Calculated properties

## ordered Hf₁.₅Ti₀.₅Rh (No. 99)
r²SCAN+SOC results
volume: 18 Å³ per atom

## Al₂Ga₂N₃P (No. 8)
r2SCAN meta-GGA results
volume: 13 Å³ per atom

## Ca4S3Se (P4/mmm)
PET-MAD-S 1.6 (machine-learned potential) results
volume: 24 Å³ per atom

## C15 NbCo2 (Fd-3m)
BLYP results
volume: 13 Å³ per atom
experiment: volume 12.95 Å³/atom (diffraction)

## Nb₂Zn (No. 129)
r2SCAN meta-GGA results
volume: 17 Å³ per atom

## CdGa2Se2Te2 (C2)
PET-MAD-S 1.6 (machine-learned potential) results
volume: 29 Å³ per atom

## BaScGa (No. 129)
HISS results
volume: 31 Å³ per atom

## ordered Sr₂Ge₀.₅Sn₀.₅ (No. 166)
r2SCAN meta-GGA results
volume: 40 Å³ per atom